Computed values

formula & symmetry & system & method & V/N [A^3/atom] & observed \\
\hline
Mg$_{4}$O$_{7}$Zn$_{3}$ & R3m, no. 160 & -3% biaxial strain in the (11-20) plane & CHGNet 0.3.0 (machine-learned potential) & 9.5 & - \\
Hf5Zn4Al & P4/mmm & - & DFT-r2SCAN & 17.8 & - \\
LaRuVSi2 & I-4m2 & - & PET-OMat-S (machine-learned potential) & 18.0 & - \\
InPd & C2/m, no. 12 & - & HSEsol & 18.1 & - \\
C$_{6}$H$_{7}$N$_{3}$OS & P2$_{1}$/c, no. 14 & - & PET-OMAD-S+D3(BJ) (machine-learned potential) & 10.1 & volume 10.95 Å³/atom (293 K, diffraction) \\
BiLa$_{2}$Te$_{2}$Y & Imm2, no. 44 & +1.2% uniaxial strain along [001] & HSE12 & 33.1 & - \\
ReF6 & R-3 & - & rVV10 & 13.9 & - \\
K2CuAgHf2Se6 & Amm2 & - & DFT-r2SCAN & 24.7 & - \\